SnMoO₄ in No. 62 by DFT (r2SCAN) → ΔH_f -1.85 eV atom⁻¹
Ti₃Hg₂C₂ in No. 166 by DFT (r2SCAN) → ΔH_f -0.71 eV atom⁻¹
alpha-germanium telluride in No. 160 by r2SCAN+rVV10 → ΔH_f -0.04 eV atom⁻¹; vs experimental value: formation enthalpy = -7.8 kcal/mol (298 K)
Rh₅Cd₂SiB₂ in No. 47 by DFT (r2SCAN) → ΔH_f -0.37 eV atom⁻¹
potassium trichlorostannate (KSnCl₃) in No. 33 by r2SCAN+rVV10 → ΔH_f -1.65 eV atom⁻¹
tungsten trioxide (WO₃) in No. 62 by hybrid DFT (HSE06) → ΔH_f -2.04 eV atom⁻¹; vs experimental value: WO3 (monoclinic, P21/c): formation enthalpy = -842.7 kJ/mol, or -2.184 eV/atom (298 K)
In₁₁Se₁₆ in No. 156, without spin polarization by r2SCAN+rVV10 → ΔH_f -0.62 eV atom⁻¹
Rb2Y3BO4N2 in P63/mmc by DFT (r2SCAN) → ΔH_f -2.49 eV atom⁻¹
orthorhombic strontium stannate in No. 62 by r2SCAN+rVV10 → ΔH_f -2.56 eV atom⁻¹
KSr₂Nb₃Ru₈Sn₅ in No. 123 by r2SCAN+rVV10 → ΔH_f -0.39 eV atom⁻¹
Co₂PdPt₂ in No. 65 by DFT (r2SCAN) → ΔH_f -0.11 eV atom⁻¹
Ag₁₃Cu₁₀Te₃I₂₁ in No. 25 by r2SCAN+rVV10 → ΔH_f -0.16 eV atom⁻¹
alpha-quartz germanium dioxide by DFT (r2SCAN) → ΔH_f -1.76 eV atom⁻¹; vs experimental value: formation enthalpy = -550 kJ/mol (298 K, thermochemical tables)
Ag16AuB15O32 in P1 by r2SCANh → ΔH_f -1.53 eV atom⁻¹
CaNiMnO₄ in No. 26 by r2SCAN+U → ΔH_f -2.15 eV atom⁻¹
EuCuSb in No. 194 by r2SCAN+rVV10 → ΔH_f -0.84 eV atom⁻¹
Ti4N3 in I4132 by DFT (r2SCAN) → ΔH_f -1.75 eV atom⁻¹
NaIn₂AlF₆ in No. 225 by DFT (r2SCAN) → ΔH_f -2.87 eV atom⁻¹
Al₂HfSiSe₄ in No. 164 by hybrid DFT (HSE06) → ΔH_f -1.01 eV atom⁻¹
MnCo₂ in No. 139 by DFT (r2SCAN) → ΔH_f -0.14 eV atom⁻¹
La2LuZr4S10 in Cmcm by DFT (r2SCAN) → ΔH_f -2.06 eV atom⁻¹
Cs2FeO4 in Pnma by r2SCAN+U → ΔH_f -1.42 eV atom⁻¹
Ac₂TiO₅ in No. 62 by DFT (r2SCAN) → ΔH_f -3.60 eV atom⁻¹
W₇Rh₂Al in No. 123 by DFT (r2SCAN) → ΔH_f -0.12 eV atom⁻¹